Calculated properties

Q: What does PBEsol, harmonic give for ZnV2O6 (I4/mmm)?
A: The minimum PBEsol ω_opt at Γ (< 0 if imaginary) is -7 cm-1, the ω_max(Γ) (PBEsol, no NAC) is 1030 cm-1, the PBEsol frequency of the softest cell-doubling mode (negative values denote imaginary modes) is -10 cm-1 and the ω_max (PBEsol phonons) is 1038 cm-1.
In experiments on ZnV2O6 (C2/m), the highest zone-centre phonon is 914 cm⁻¹ (powder, Raman).

Q: What does PBE give for CaIr2B2 (Fddd)?
A: The ρ is 9.97 g/cm3, the decomposition energy (negative if stable) is -91 meV/atom, the energy of cohesion is 6.49 eV atom⁻¹ and the Fermi-level density of states is 0.16 per eV per atom.

Task: estimate the PBE result for monoclinic boron trioxide (B₂O₃) (C2) (no spin).
Answer: atomic volume 28.6 Å^3/atom
In experiments on B2O3 (P3121), the volume is 9.05 Å³/atom (diffraction).

Q: What does r2SCAN give for monoclinic Hg₂Cu₂S₃ (C2)?
A: The ρ is 6.76 g/cm3, the decomposition energy (negative if stable) is 45 meV/atom and the energy of cohesion is 2.71 eV atom⁻¹.

Task: estimate the r2SCAN result for monoclinic MnNa₂TeO₆ (P2₁/c).
Answer: theoretical minimum direct band gap 1.21 eV

Q: What does r2SCAN+rVV10 give for orthorhombic nickel bismuthide (NiBi) (Ibam) (remark: the magnetic order is undecided)?
A: The magnetization M is 0.00 μ_B/atom.

Q: What does r2SCAN give for tetragonal NbNiSr₂O₆ (P4/m)?
A: The atomic volume is 12.1 Å^3/atom.

Task: estimate the r2SCAN+rVV10 with independent particles and HSE06's gap, where absorption reaches 1 per μm result for monoclinic Ag₂LiSbS₃ (Cc) (gap: HSE06, wavelength: 589, thickness: 500) (remark: by direct transitions alone, 0.46 eV above the indirect gap).
Answer: E(α = 1 μm⁻¹) 2.74 eV

Task: estimate the r2SCAN+U result for orthorhombic InMnSr₂O₅ (Ima2).
Answer: magnetization M 0.00 μ_B/atom

Task: estimate the r2SCAN result for monoclinic CuSrNaC₄ (Cm).
Answer: enthalpy of formation 0.12 eV atom⁻¹

Task: estimate the r2SCAN result for orthorhombic barium cobaltite (BaCoO₃) (P2₁2₁2₁).
Answer: atomic volume 16.8 Å^3/atom
Experiment gives BaCoO3 (P-6m2) a volume of 13.11 Å³/atom (diffraction).

Task: estimate the r2SCAN+U result for monoclinic nickel trifluoride (NiF₃) (C2/c).
Answer: largest local moment 1.00 Bohr magnetons, J_s 0.27 T, modulus of the electron spin polarization P(E_F) 100 % and energy change from FM to the most stable non-FM ordering 7.8 meV per magnetic atom

Task: estimate the r2SCAN result for orthorhombic CrLi₃N₃ (C222₁).
Answer: magnetization M 0.00 μ_B/atom

Q: What does LDA against the same mixture give for orthorhombic ZnCu₂Mg₂Si (Cmcm) (compare: mixture)?
A: The ΔE_LDA vs. competing-phase mixture is 6 meV/atom.

Task: estimate the r2SCAN+rVV10 result for Rb2Se (Pnma).
Answer: atomic volume 37.7 Å^3/atom
Experimentally, Rb2Se (Fm-3m) has a volume of 42.97 Å³/atom (diffraction).

Task: estimate the r2SCAN result for orthorhombic UHgO₄ (Cmmm).
Answer: ρ 8.96 g/cm3, decomposition energy (negative if stable) -13 meV/atom and energy of cohesion 5.18 eV atom⁻¹